compound & space group & method & formation energy per atom [eV/atom] & experiment \\
\hline
CaPtAs & P$\bar{6}$m2 & rSCAN & -1.1 & - \\
AgTlTe & Pnma & DFT-PBEsol & -0.2 & formation enthalpy -63.59 kJ/mol (298 K, EMF) \\
RuW$_2$C$_2$N & Amm2 & DFT-PBEsol & -0.1 & - \\
Mg$_2$Cd$_2$Hg$_2$Te$_5$S & C2 & DFT-PBEsol & -0.5 & - \\
Zr$_3$N & P6$_3$22 & DFT-PBEsol & -1.0 & - \\
RePt3 & I4/mmm & hybrid DFT (HSE06) & -0.1 & - \\
AgAu$_2$Al & Cm & PET-OMAD-S (machine-learned potential) & -0.2 & - \\
ScZrF$_6$ & Fm$\bar{3}$m & DFT-PBEsol & -3.7 & - \\